| compound | symmetry | case | method | remark | computed band gap Eg [eV] | measured |
|---|---|---|---|---|---|---|
| rock-salt MgS | Fm-3m | - | HSE06@PBE | - | 3.90 | - |
| cubic BiLi2Na | Fm-3m | at the lattice parameters of NaLi2Sb | HSE06@PBE | - | 0.89 | - |
| cubic ScS | Fm-3m | at the lattice parameters of ScSe | PBE+SOC | - | 0.00 | unstrained ScS (Fm-3m): band gap 0 eV (a metal, no gap) |
| cubic antiperovskite Ca3NSb | - | - | LAK | - | 0.70 | - |
| rock-salt NbC | - | (001)-plane biaxial strain: +3% | PBEsol | - | 0.00 | unstrained NbC (Fm-3m): band gap 0 eV (a metal, no gap) |
| tetragonal AlPt2Ta | P4/mmm | - | LDA | - | 0.00 | - |
| NaTl-type AlLi | - | uniaxially strained by +3% along [111], zero transverse strain | PBE+D4 | - | 0.00 | unstrained AlLi (NaTl type, Fd-3m): band gap 0 eV (metallic, no gap) |
| tetragonal WVSi4 | P4/mmm | - | PBE | - | 0.00 | - |
| beta-MoB2 | - | under biaxial strain of +1.5% in the (0001) plane, other dimensions fixed | PBE | - | 0.00 | unstrained MoB2 (phase not stated): band gap 0 eV (a metal, no gap) |
| cubic LiF | Fm-3m | pressure: 12 GPa | HSE06 | - | 12.92 | LiF (Fm-3m) at ambient pressure: band gap 13.6 eV (direct, at zone centre) |
| stannite-type ZnCu2GeS4 | - | - | B3LYP | - | 1.77 | band gap 2.25 eV (stannite, 300 K, direct) |
| cubic BeTe | F-43m | - | r2SCAN+D4 | - | 2.31 | band gap 2.7 eV (zincblende) |
| cubic BN | - | under biaxial strain of +1% in the (111) plane, other dimensions fixed | PW91 | - | 4.47 | unstrained BN (zincblende, F-43m): band gap 6.4 eV (300 K, indirect) |
| cubic PtHfSi | F-43m | (111)-plane biaxial strain: -1.5% | GW (G0W0 from PBE) | - | 1.63 | - |
| tetragonal SnSi2 | I-4m2 | - | AM05 | - | 0.21 | - |
| Ti | P6/mmm | +1.5% shear strain between [11-20] and [0001] | PBEsol | - | 0.00 | unstrained Ti (hexagonal): band gap 0 eV (a metal, no gap) |
| cubic CaCl2 | Fm-3m | - | GW (G0W0 from LDA) | - | 7.54 | CaCl2 (Pnnm): band gap 10.5 eV (single crystal, XPS and quantum yield) |
| rhombohedral YKTe2 | R-3m | at the lattice parameters of KLaTe2 | HSE06 | - | 2.35 | - |
| cubic Li3Sb | Fm-3m | pressure: 1.5 GPa | PBE0@PBE | - | 1.85 | Li3Sb (β, Fm-3m) at ambient pressure: band gap 1.25 eV |
| cubic C | Fd-3m | pressure: 9 GPa | HSE06@PBE | - | 5.33 | C (diamond, Fd-3m): band gap 5.47 eV (undoped) |
| LiAg3 | Pm-3m | - | r2SCAN+D4 | - | 0.00 | - |
| NiAs-type NiTe | - | - | HSE03 | - | 0.00 | - |
| rock-salt CsCl | Fm-3m | - | HSE06@PBE | - | 6.26 | CsCl (Pm-3m): band gap 8.0 eV |
| hexagonal NbVN2 | P-6m2 | at the lattice parameters of HfNbN2 | PBEsol | - | 0.00 | - |
| monoclinic B4P3N | Cm | - | PBE | - | 0.38 | - |
| antifluorite Rb2S | Fm-3m | pressure: 2 GPa | HSE03 | - | 3.03 | - |
| tetragonal TiPbO3 | - | - | PBE | doubtful: it relaxed to a cell whose proportions differ from the given one's by over 8% | 1.96 | - |
| tetragonal W2TiTa | P4/mmm | - | r2SCAN | - | 0.00 | - |
| wurtzite SiC | - | (10-10)-plane biaxial strain: -1.5% | PBE | - | 2.22 | unstrained SiC (P63mc): band gap 3.33 eV (optical) |
| rhombohedral LuKS2 | R-3m | - | r2SCAN | - | 2.64 | optical gap 4.03 eV (at room temperature, by photoluminescence excitation, on Eu-doped single-crystalline platelets) |
| orthorhombic Cu2SiO3 | Cmc21 | - | HSE06 | - | 2.96 | - |
| rhombohedral ordered Mg0.5Zn0.5O | R-3m | (0001)-plane biaxial strain: +1.5% | HSE06@PBE | - | 4.34 | Mg0.5Zn0.5O (alloy, P63mc): band gap 4.5 eV (film) |